Computed values

## Ca2VN3 (Cmc21), C substituting for N (4-fold site), 1 in 18
DFT (r2SCAN) results
remark: doubtful
theoretical largest spacing between adjacent energy levels near the Fermi level: 1.090 eV

## Cd1 Cu2 Se4 Si1 (I-42m)
hybrid DFT (HSE06) results
theoretical largest spacing between adjacent energy levels near the Fermi level: 1.526 eV
theoretical energy separation between the highest filled and lowest empty states: 1.526 eV

## H3 Li3 N2 (Pm), S atom occupying a N lattice site (S_N) (4-fold site), 1-in-8 replacement
vdW-DF2 results
remark: doubtful
theoretical largest spacing between adjacent energy levels near the Fermi level: 1.903 eV

## I5 K1 Sn2 (Fmmm)
DFT (PBEsol) results
theoretical largest spacing between adjacent energy levels near the Fermi level: 1.391 eV
theoretical energy separation between the highest filled and lowest empty states: 1.391 eV

## PbC2N2S2 (C2/c), neutral C vacancy, 28-atom cell
DFT (PBEsol) results
remark: doubtful
theoretical largest spacing between adjacent energy levels near the Fermi level: 0.662 eV

## Al5 N3 O3 (Pmm2), neutral O interstitial (O_i), 44-atom host supercell
DD-r2SCANH results
theoretical largest spacing between adjacent energy levels near the Fermi level: 6.546 eV
theoretical energy separation between the highest filled and lowest empty states: 6.546 eV

## tetragonal SrTiO3 (I4/mcm), Ce substituting for Ti, 1 in 8
hybrid DFT (HSE06) results
theoretical largest spacing between adjacent energy levels near the Fermi level: 3.495 eV
theoretical energy separation between the highest filled and lowest empty states: 3.495 eV
experimental value: undoped SrTiO3 (perovskite, I4/mcm): band gap 3.26 eV (single crystal, 3 K, optical absorption)

## CaIrO3-type MgSiO3, Sn atom occupying a Si lattice site (Sn_Si), 1-in-12 replacement
hybrid DFT (HSE06) results
theoretical largest spacing between adjacent energy levels near the Fermi level: 6.438 eV
theoretical energy separation between the highest filled and lowest empty states: 6.438 eV
experimental value: undoped MgSiO3 (enstatite, Pbca): band gap 8.8 eV (300 K, normal-incidence specular reflectance)

## Pt1 S2, two-dimensional crystal
hybrid DFT (HSE06) results
theoretical largest spacing between adjacent energy levels near the Fermi level: 2.774 eV
theoretical energy separation between the highest filled and lowest empty states: 2.774 eV

## Al6 As3 P2 Sb1 (P3m1)
hybrid DFT (HSE06) results
theoretical largest spacing between adjacent energy levels near the Fermi level: 1.141 eV
theoretical energy separation between the highest filled and lowest empty states: 1.141 eV

## Hf2 Pt1 S3 Se3, two-dimensional crystal
DFT (LDA) results
theoretical largest spacing between adjacent energy levels near the Fermi level: 0.903 eV
theoretical energy separation between the highest filled and lowest empty states: 0.903 eV

## O4 Sn1 Sr2 (Cmce)
HSE12 results
theoretical largest spacing between adjacent energy levels near the Fermi level: 5.100 eV
theoretical energy separation between the highest filled and lowest empty states: 5.100 eV
experimental value: optical gap 4.6 eV (roughly, at an unstated temperature, by optical absorption)

## orthorhombic GdAlO3
hybrid DFT (HSE06) results
theoretical largest spacing between adjacent energy levels near the Fermi level: 6.810 eV
theoretical energy separation between the highest filled and lowest empty states: 6.810 eV
maximum atom-resolved spin moment: 6.847 Bohr magnetons
experimental value: optical gap 7.08 eV (host exciton energy), ordered moment 6.1 μB (for Gd, below 0.83 of the Néel temperature, neutron diffraction)

## Al1 Na1 O6 Pb2 (R3)
DD-r2SCANH results
theoretical largest spacing between adjacent energy levels near the Fermi level: 2.005 eV
theoretical energy separation between the highest filled and lowest empty states: 2.005 eV

## Mg2 Mn1 O3 (Immm)
DD-r2SCANH results
theoretical largest spacing between adjacent energy levels near the Fermi level: 4.899 eV
theoretical energy separation between the highest filled and lowest empty states: 4.899 eV
maximum atom-resolved spin moment: 4.402 Bohr magnetons

## ZnWO4 (P2/c), Si substituting for W, 1 in 4
DD-r2SCANH results
remark: doubtful
theoretical largest spacing between adjacent energy levels near the Fermi level: 3.257 eV

## Cl3 Co1 Tl1 (P6_3/mmc), neutral antisite Tl on the Co sublattice (Tl_Co), 30-atom host supercell
HISS results
remark: doubtful
theoretical largest spacing between adjacent energy levels near the Fermi level: 3.157 eV

## CsRbAuP (P21/m), S substituting for P, 1 in 8
hybrid DFT (HSE06) results
theoretical largest spacing between adjacent energy levels near the Fermi level: 1.288 eV
theoretical energy separation between the highest filled and lowest empty states: 0.000 eV

## InGa2Al3Sb6 (Pm), neutral Ga vacancy (site 1 of 2), 48-atom cell
DFT (PBEsol) results
theoretical largest spacing between adjacent energy levels near the Fermi level: 0.498 eV
theoretical energy separation between the highest filled and lowest empty states: 0.000 eV

## RbCaCl3 (R3c), neutral Rb vacancy, 30-atom cell
r2SCAN+D4 results
theoretical largest spacing between adjacent energy levels near the Fermi level: 6.096 eV
theoretical energy separation between the highest filled and lowest empty states: 0.000 eV

## Mg4Zn4S7Se (P3m1), neutral Zn vacancy (site 3 of 4), 48-atom cell
hybrid DFT (HSE06) results
theoretical largest spacing between adjacent energy levels near the Fermi level: 2.733 eV
theoretical energy separation between the highest filled and lowest empty states: 0.000 eV
total spin moment m_s of the cell: 2 Bohr magnetons
maximum atom-resolved spin moment: 0.358 Bohr magnetons

## CdZn3Sn2O8 (R-3m), neutral Cd-on-Zn antisite, 28-atom cell
hybrid DFT (HSE06) results
theoretical largest spacing between adjacent energy levels near the Fermi level: 2.027 eV
theoretical energy separation between the highest filled and lowest empty states: 2.027 eV

## S2 Sb6 Te7 (P-1), neutral Sb vacancy (V_Sb) (next to 2 S and 4 Te), 30-atom host supercell
vdW-DF-cx results
theoretical largest spacing between adjacent energy levels near the Fermi level: 0.311 eV
theoretical energy separation between the highest filled and lowest empty states: 0.000 eV

## Cd5ZnS4Se2 (Pmm2), Hg substituting for Cd (next to 2 S and 2 Se), 1 in 20
DFT (PBEsol) results
theoretical largest spacing between adjacent energy levels near the Fermi level: 0.744 eV
theoretical energy separation between the highest filled and lowest empty states: 0.744 eV

## Cl4 K2 Rb1 Tl1 (P2/m)
DFT (LDA) results
theoretical largest spacing between adjacent energy levels near the Fermi level: 3.861 eV
theoretical energy separation between the highest filled and lowest empty states: 3.861 eV

## Co1 Cs2 F1 S2 (P-3m1)
HISS results
theoretical largest spacing between adjacent energy levels near the Fermi level: 2.540 eV
theoretical energy separation between the highest filled and lowest empty states: 2.540 eV

## Mg1 S1 Se3 Zn3 (P3m1), neutral Li interstitial defect (Li_i), 32-atom host supercell
DFT (PBEsol) results
theoretical largest spacing between adjacent energy levels near the Fermi level: 1.438 eV
theoretical energy separation between the highest filled and lowest empty states: 0.000 eV

## Bi2 Sr3 (R-3)
B1WC results
theoretical largest spacing between adjacent energy levels near the Fermi level: 0.529 eV
theoretical energy separation between the highest filled and lowest empty states: 0.529 eV

## ramsdellite TiO2 (Pnma), Re atom occupying a Ti lattice site (Re_Ti), 1-in-8 replacement
DFT (r2SCAN) results
remark: doubtful
theoretical largest spacing between adjacent energy levels near the Fermi level: 1.599 eV
experimental value: undoped TiO2 (phase not stated): band gap 3.1 eV (298 K)

## Hf1 O16 Pb11 (C222)
DD-RSH-CAM+SOC results
theoretical largest spacing between adjacent energy levels near the Fermi level: 2.905 eV
theoretical energy separation between the highest filled and lowest empty states: 2.905 eV

## Ge1 S2 Se2 Sn1 (P3m1)
GW (G0W0 from HSE06) results
remark: doubtful
theoretical largest spacing between adjacent energy levels near the Fermi level: 0.999 eV
theoretical energy separation between the highest filled and lowest empty states: 0.999 eV

## PbCd3S3Se (Cm), neutral Se vacancy (site 2 of 2), 32-atom cell
DFT (r2SCAN) results
theoretical largest spacing between adjacent energy levels near the Fermi level: 1.019 eV
theoretical energy separation between the highest filled and lowest empty states: 1.019 eV